Calculated properties

We ran GGA-PBEsol on ordered Zr0.5Ti0.5VO4 (No. 21) ([100] axis strained uniaxially by -0.5%) and found that its volume per atom is 11.7 A^3/atom.

When ordered Ga1.5Al0.5O3 (No. 8) (-2.4% biaxial strain in (100), no Poisson relaxation) is calculated with revPBE+D3(BJ), the calculated bandgap energy is 2.95 eV. Experiment gives Ga1.5Al0.5O3 (alloy, monoclinic beta, C2/m) a band gap of 5.15 eV (film, XPS energy loss onset).

We ran GGA-PBE on ordered Ga0.25Al0.75As (No. 10) and found that its volume per atom is 19.0 A^3/atom.

We ran HSE06@PBE on ordered CaHf0.5Zr0.5O3 (No. 225) and found that its calculated bandgap energy is 5.41 eV.

We ran Tersoff (force field) on SiO2 (silica) (No. 74) (biaxially strained by +0.8% in the (100) plane) and found that its volume per atom is 19.9 A^3/atom. Experimentally, unstrained SiO2 (P3221) has a volume of 12.54 Å³/atom (diffraction).

When InScO3 (No. 156) is calculated with PBE+D3(BJ), the c33 is 80.93 GPa, the c44 is 29.04 GPa and the ν_VRH is 0.374.

We ran GGA-PBEsol on RuCuAg (No. 107) (biaxially strained by +1% in the (110) plane) and found that its strain along the (110) plane normal is -1.282 %.

We ran GGA-PBEsol on a sheet of Sn2S3Se and found that its lattice parameter a is 3.683 angstrom, its lattice parameter b is 6.369 angstrom, its mean NN distance is 2.590 angstrom and its thickness t measured between outermost atomic centres is 3.092 angstrom.